With DFT-r2SCAN, we obtain for high-pressure clinoenstatite (MgSiO3) [C2/c] (+2% biaxial strain in the (100) plane, other dimensions held) a lowest photon energy hν with α ≥ 10 μm⁻¹ of 7.113 eV, a reflectance at 589 nm of 6.094 %, a n at 589 nm of 1.656, an extinction coefficient k at 589 nm of 0.000, a n at 193 nm of 1.888 and an extinction coefficient k at 193 nm of 0.062. In the lab, unstrained MgSiO3 (enstatite) shows a refractive index of 1.65 (approximate average index).

Calculations on GaCuSO [R3m] with RPA@r²SCAN (remark: doubtful: it includes the strain energy of another functional's geometry) yield a ΔEf of -0.90 eV/atom.

Calculations on LaIr2GeSi [I4mm] with DFT-PBEsol yield a lowest zone-centre optic mode frequency (negative when imaginary) of 109.7 cm-1.

With DFT-PBEsol, we obtain for Al2Se3S2 [Cm] an orientationally averaged effective hole mass (harmonic average) of 2.633 m₀.

With SevenNet-l3i5 (machine-learned potential), we obtain for Ga3B3As4Bi2 [P3m1] a ΔEf of 0.20 eV/atom.

Calculations on CFN [P4/nmm] with r²SCAN+D3(BJ) (remark: doubtful) yield an orientationally averaged effective hole mass (harmonic average) of 2.606 m₀.

Calculations on CrRuTe [Cmcm] (at 4 GPa) with PBEsol+DMFT yield a long-time d-shell moment in the paramagnet (maximum over sites) of 0.571 Bohr magnetons, a largest instantaneous d-electron local moment of 2.116 Bohr magnetons and a mass enhancement m*/m of 1.361.

Calculations on RbAgSiBr6 [P312] with SevenNet-0+D3(BJ) (machine-learned potential) yield a ΔEf of -1.00 eV/atom.

Calculations on Al4ZrGeO10 [Amm2] with SevenNet-l3i5 (machine-learned potential) yield a lowest zone-centre optic mode frequency (negative when imaginary) of -52.64 cm-1.

Calculations on HgPt5Pd2 [I4/mmm] with MACE-MPA-0 (machine-learned potential) yield an arithmetic mean of the Voigt and Reuss shear moduli of 49.11 GPa, a Young's modulus (Voigt–Reuss–Hill average) of 135.5 GPa, an elastic constant C11 of 228.4 GPa, an elastic constant C12 of 167.6 GPa, an elastic constant C13 of 169.3 GPa and an elastic constant C33 of 226.3 GPa.

With mBEEF, we obtain for Hf3VN [C2/m] a mean density of states in a window of roughly ±0.2 eV centred on EF of 0.728 states/eV per atom.

With DFT-HSE06, we obtain for Hf2AlO5 [Cmcm] a calculated E_gap of 0.00 eV.

Calculations on Cs2Sr2PAs [P4mm] with DFT-r2SCAN yield an electron effective mass m* of 0.26 m₀.

With DFT-HSE06, we obtain for InSeO3F [P-1] a lowest photon energy hν with α ≥ 10 μm⁻¹ of 5.806 eV, a reflectance at 589 nm of 8.876 %, a n at 589 nm of 1.849, an extinction coefficient k at 589 nm of 0.000, a n at 193 nm of 2.422 and an extinction coefficient k at 193 nm of 0.506.

Calculations on MnSO4 [Cmcm] (+4.5% shear strain between [010] and [100]) with mBJ yield a largest on-site spin moment of 4.629 Bohr magnetons. Experimentally, unstrained MnSO4 (Cmcm) has an ordered moment of 4.8 μB (for Mn, 4.2 K, neutron powder diffraction).

With WC, we obtain for LaScP2 [R-3m] a mean density of states in a window of roughly ±0.2 eV centred on EF of 0.143 states/eV per atom.

Calculations on LuPt2Al [Fm-3m] with DFT-r2SCAN yield a volume per atom of 17.1 A^3/atom.

With DFT-PBEsol, we obtain for Ba2IrZnSe6 [Fm-3m] a ΔEf of -0.75 eV/atom.

With DFT-HSE06, we obtain for SmBi2O4Cl [P4/mmm] a magnetic moment of 0.62 μB per atom.

Calculations on YCuZnAl2 [I4mm] with OFR2 yield a calculated E_gap of 0.00 eV.

With r²SCAN+rVV10, we obtain for PtSeO4 [Cmcm] an orientationally averaged effective hole mass (harmonic average) of 2.326 m₀.

Calculations on C2H12F6N6Ti [C2/m] (-1.2% biaxial strain in the (001) plane) with rVV10 (remark: doubtful) yield an orientationally averaged effective hole mass (harmonic average) of 2.371 m₀.

With BLYP, we obtain for 15R-SiC [R3m] (+0.75% shear strain between [11-20] and [1-100]) a calculated minimum vertical band gap of 3.541 eV. In the lab, unstrained SiC (3C, F-43m) shows a smallest direct gap of 6.0 eV (298 K).

With PET-OMat-S (machine-learned potential), we obtain for Hf6Bi2As [P-62m] (on the lattice of Hf6Sb2As) an arithmetic mean of the Voigt and Reuss shear moduli of 37.41 GPa, a Young's modulus (Voigt–Reuss–Hill average) of 102.4 GPa, an elastic constant C11 of 175.7 GPa, an elastic constant C12 of 109.9 GPa, an elastic constant C13 of 117.5 GPa and an elastic constant C33 of 135.6 GPa.